Computed values

| crystal | symmetry | system | method | remark | result | expt. |
|---|---|---|---|---|---|---|
| wurtzite-stannite Ag2HgS4Sn | - | - | G0W0 with spin-orbit coupling | - | computed band gap 0.94 eV | band gap 1.32 eV (wurtzite-stannite) |
| B2 PdY | - | neutral Pd-site vacancy | r2SCAN with the RPA's correction | - | energy of a vacancy of Pd with the RPA's correction 2.03 eV | - |
| LaO6TaTi | #33 | (010) surface, slab: large | the study of adsorption in HSE06+D4 (starting from r2SCAN's structures) | - | adsorption energy of CO by HSE06+D4 -1.27 eV | - |
| O6RuY2 | #14 | (10-4) surface | r2SCAN+rVV10 | - | surface energy 0.93 J/m² | - |
| Mg2O4Si | #55 | - | DFT-HSE06 | - | computed least direct gap 6.58 eV; density 3.81 g/cm³; energy above competing phases 171 meV/atom | Mg2O4Si (Pnma): optical gap 8.4 eV (optical absorption and reflectivity); Mg2O4Si (forsterite (olivine type), Pnma): density 3.2136 g/cm³ (298 K, X-ray density, X-ray diffraction) |
| Nb2C | Pnma | temperature: 1600 | PET-MAD | - | difference between the largest and the smallest expansion along the cell's axes, from 300 K to 1600 K, in dynamics under a universal potential 3.8 10⁻⁶/K | - |
| CdPt2Sb | #57 | - | r2SCAN+rVV10 | - | density 12.87 g/cm³; energy above competing phases 13 meV/atom; cohesive energy 4.46 eV/atom; states at Fermi level 0.31 per eV per atom | - |
| O8TiW2 | #164 | - | r2SCAN+rVV10 | - | static dielectric constant 15.3 | - |
| Ag15Ga16RbS8Se24 | #1 | (010) surface | DFT-r2SCAN | - | surface energy 0.46 J/m² | - |
| ordered Ga0.875Al0.125As | #216 | - | DFT-r2SCAN | - | formation energy -0.47 eV per atom | - |
| InPt8 | #139 | - | DFT-r2SCAN | - | volume 15.7 Å³ per atom | - |
| Ag8Hg16In7RuSe32 | #1 | - | r2SCAN+rVV10 | the magnetic order is undecided | magnetic moment 0.00 μB per atom | - |
| Hf2CH2 | #164 | - | DFT-r2SCAN | - | shear modulus 129 GPa; Young's modulus 317 GPa | - |
| CGaTa3 | #63 | (130) surface | DFT-r2SCAN | - | surface energy 2.19 J/m² | - |
| TiB | Pnma | (101) surface | DFT-r2SCAN | - | surface energy 3.04 J/m² | - |
| MoTaTe4 | #31 | - | DFT-r2SCAN | - | shear modulus 18 GPa; Young's modulus 47 GPa | - |